Calculated properties

Crystal, Space group, System, experiment, Theory, Theoretical band gap E_g [eV]
Co2Ru4Ni6Cu3, C2/m, "ε_[010] = -2.25%, uniaxial", -, HSE12, 0.0
BaPb2Te3, P-3m1, -, -, vdW-DF-cx, 1.2
PbMg2Cl6, P-31m, -, -, PBEsol+D3, 4.1
Ba2RhPdSn4, Amm2, -3% biaxial strain in the (100) plane, -, PBEsol, 0.0
Ti2W10Al3Cu, Fmm2, (001)-plane biaxial strain: +4.5%, -, HISS, 0.0
KMg2F5, Immm, -, -, rSCAN, 7.4
Zr4HfAlN6, C2/m, -, -, vdW-DF-C09, 0.0
wolframite-type nickel(II) molybdate, -, pressurized to 20 GPa, "NiMoO4 (P2/c) at ambient pressure: band gap = 1.7 eV (polycrystal, 295 K, optical reflectance edge)", HSE06, 2.7
Al2SnS4, Cmcm, -, -, HSE06, 0.6
PbNiC2O6, R-3m, -, -, HSE06, 4.3
C4H12Br4FeP, F-43m, pressurized to 1 GPa, -, evGW0@r²SCAN, 5.5
PbTiGeO5, C2/c, -, -, HSE06, 3.1